Simulation summary

SF6 (Im-3m), at 6 GPa / r2SCAN+D3(BJ) (remark: doubtful) / harmonic average of the effective mass of holes over crystal directions 4.628 mₑ
LaMnNP (P4/nmm, tetragonal), spin-restricted / TM (remark: doubtful: it includes the strain energy of another functional's geometry) / energy referenced to the solution from a ferromagnetic initial guess 166.7 meV per Mn atom
K2In2S3Te (C2, monoclinic), (010)-plane biaxial strain: -1% / DFT (PBEsol) / strain energy E_s 0.835 meV/atom / mean biaxial stress (tension positive) -0.399 GPa
Ru3CoAgAl4 (Fmm2, orthorhombic), (001)-plane biaxial strain: +3.6% / r2SCAN meta-GGA / lattice parameter a 4.563 Å / b-axis lattice constant 13.57 Å / unit-cell parameter c 8.301 Å / mass per unit volume 7.469 g cm⁻³ / average nearest-neighbour interatomic distance 2.578 Å / smallest first-neighbour distance of cobalt 2.612 Å
Nb2CoCu (I4/mmm, tetragonal), uniaxial strain ∥ [110]: -3% / HSE06 hybrid DFT / theoretical band-gap energy 0.00 eV
Cr3NbHf2N6 (P3m1, trigonal), under an applied pressure of 2.5 GPa / rMGGAC (remark: doubtful) / total magnetic moment per atom 0.23 μ_B/atom
PtSn4 (Ccce), +0.75% shear strain between [010] and [001] / HSE06 hybrid DFT / theoretical band-gap energy 0.00 eV; vs observed: unstrained PtSn4 (orthorhombic PtSn4 type, Ccce): band gap 0 eV (metallic, no gap)
Ti4AuC2As (P-6m2, hexagonal), uniaxial strain ∥ [11-20]: +1.5% / r2SCAN meta-GGA / V/N 13.7 Å³/atom